Simulation summary

PET-OMat-S (machine-learned potential) gives YSc2Al3N6 (Cm, No. 8) (remark: without LO-TO splitting) a highest zone-center phonon frequency of 719 cm⁻¹. PET-OMat-S (machine-learned potential) gives Sc3GaAl2N6 (P3m1) (remark: without LO-TO splitting) a highest zone-center phonon frequency of 754 cm⁻¹. MACE-MPA-0 (machine-learned potential) predicts that ordered Sn0.5Si0.5C (P3m1, No. 156) (-1.5% biaxial strain in the (0001) plane) (remark: without LO-TO splitting) has a highest zone-center phonon frequency of 714 cm⁻¹. MACE-MPA-0 (machine-learned potential) gives ordered Si0.5Sn0.5 (C2/c, No. 15) (remark: without LO-TO splitting) a highest zone-center phonon frequency of 386 cm⁻¹. rev-vdW-DF2 predicts that rhombohedral bismuth selenide (R-3m, No. 166) (remark: without LO-TO splitting) has a highest zone-center phonon frequency of 175 cm⁻¹. Experiment gives Bi2Se3 (R-3m) a highest zone-centre phonon of 173 cm⁻¹ (Raman). MACE-MPA-0 (machine-learned potential) gives Pt4Mn3Al (Im-3m) (remark: not the ground state; without LO-TO splitting) a highest zone-center phonon frequency of 244 cm⁻¹. PET-OMat-S (machine-learned potential) predicts that Al2NP (P3m1) (remark: without LO-TO splitting) has a highest zone-center phonon frequency of 626 cm⁻¹. MACE-MPA-0 (machine-learned potential) predicts that CoRu3Si8 (Cmmm) (remark: doubtful: it relaxed to a cell whose proportions differ from the given one's by over 8%; without LO-TO splitting) has a highest zone-center phonon frequency of 381 cm⁻¹. DFT (PBE) gives fluorite-type silica (remark: without LO-TO splitting) a highest zone-center phonon frequency of 602 cm⁻¹. Experimentally, SiO2 (rutile (stishovite), P42/mnm) has a highest zone-centre phonon of 967 cm⁻¹ (Raman scattering). rev-vdW-DF2 gives ordered WS0.5Se0.5Te (P3m1, No. 156) (+3% biaxial strain in the (0001) plane) (remark: without LO-TO splitting) a highest zone-center phonon frequency of 367 cm⁻¹. PET-OMat-S (machine-learned potential) predicts that TaMnSi (P-62m, No. 189) (remark: without LO-TO splitting) has a highest zone-center phonon frequency of 443 cm⁻¹. DFT (PBEsol) predicts that CaMgZn4As4 (P2/m) (-2.4% biaxial strain in the (001) plane) (remark: without LO-TO splitting) has a highest zone-center phonon frequency of 242 cm⁻¹. DFT (PBE) gives chalcopyrite copper gallium diselenide (I-42d, No. 122) (+3% biaxial strain in the (001) plane, other dimensions held) (remark: without LO-TO splitting) a highest zone-center phonon frequency of 210 cm⁻¹. When unstrained CuGaSe2 (chalcopyrite, I-42d) is measured, the highest zone-centre phonon is 273 cm⁻¹ (single crystal, E mode, Raman). MACE-MPA-0 (machine-learned potential) gives Ba2TiPbO6 (P4/mmm) (remark: without LO-TO splitting) a highest zone-center phonon frequency of 645 cm⁻¹. PET-MAD-S 1.6 (machine-learned potential) gives CaCdBiF (P4/nmm, No. 129) (remark: without LO-TO splitting) a highest zone-center phonon frequency of 222 cm⁻¹. EAM (force field) predicts that CuCo2Ni (P4/mmm) (remark: without LO-TO splitting) has a highest zone-center phonon frequency of 310 cm⁻¹. PBE+D3(BJ) predicts that ordered In0.75Ga0.25Se0.5S0.5 (P3m1, No. 156) (-2% biaxial strain in the (0001) plane) (remark: without LO-TO splitting) has a highest zone-center phonon frequency of 297 cm⁻¹. PBE+D3(BJ) gives moissanite-6H (silicon carbide) (started as P63mc (form 2)) (remark: without LO-TO splitting) a highest zone-center phonon frequency of 942 cm⁻¹. When SiC (3-layer polytype, F-43m) is measured, the highest zone-centre phonon is 795 cm⁻¹ (Raman). DFT (PBEsol) predicts that MgZn3O4 (Cm) (+2.4% biaxial strain in the (100) plane) (remark: without LO-TO splitting) has a highest zone-center phonon frequency of 523 cm⁻¹. WC predicts that BaCa2PbS (P4/mmm, No. 123) (remark: without LO-TO splitting) has a highest zone-center phonon frequency of 329 cm⁻¹. DFT (LDA) gives TiSi (Cmmm) (-2% uniaxial strain along [100]) (remark: without LO-TO splitting) a highest zone-center phonon frequency of 371 cm⁻¹. PET-OMat-S (machine-learned potential) gives Pd2In7Sn3 (P3m1, No. 156) (remark: without LO-TO splitting) a highest zone-center phonon frequency of 144 cm⁻¹. DFT (LDA) predicts that a two-dimensional crystal of GeSe (germanium selenide) (remark: without LO-TO splitting) has a highest zone-center phonon frequency of 248 cm⁻¹. MACE-MPA-0 (machine-learned potential) gives MnFeCoNi (Pmm2, No. 25) (remark: not the ground state; without LO-TO splitting) a highest zone-center phonon frequency of 237 cm⁻¹. DFT (PBE) predicts that Co2IrSi6 (I4/mmm) (remark: without LO-TO splitting) has a highest zone-center phonon frequency of 395 cm⁻¹. PET-OMAD-S+D3(BJ) (machine-learned potential) predicts that AgTaS3 (R3c, No. 161) (remark: without LO-TO splitting) has a highest zone-center phonon frequency of 458 cm⁻¹. DFT (r2SCAN) gives VW3 (Cmmm, No. 65) (+2.4% biaxial strain in the (010) plane, other dimensions held) (remark: without LO-TO splitting) a highest zone-center phonon frequency of 238 cm⁻¹. DFT (r2SCAN) gives ordered Ge0.75Si0.25 (P-6m2, No. 187) (+1.5% uniaxial strain along [0001]) (remark: without LO-TO splitting) a highest zone-center phonon frequency of 397 cm⁻¹. DFT (PBE) gives ordered In0.5Al0.5As0.5Sb0.5 (Pmm2, No. 25) (+1% biaxial strain in the (001) plane, other dimensions held) (remark: without LO-TO splitting) a highest zone-center phonon frequency of 310 cm⁻¹. DFT (PBE) gives rock-salt ZrN (Fm-3m) (+0.75% biaxial strain in the (001) plane) (remark: without LO-TO splitting) a highest zone-center phonon frequency of 484 cm⁻¹. SevenNet-l3i5 (machine-learned potential) predicts that ordered Ba0.5Ca0.5ZrO3 (Pmm2, No. 25) (remark: without LO-TO splitting) has a highest zone-center phonon frequency of 716 cm⁻¹. DFT (PBE) predicts that SrCu2O2 (I41/amd) (-1.6% biaxial strain in the (001) plane) (remark: without LO-TO splitting) has a highest zone-center phonon frequency of 580 cm⁻¹.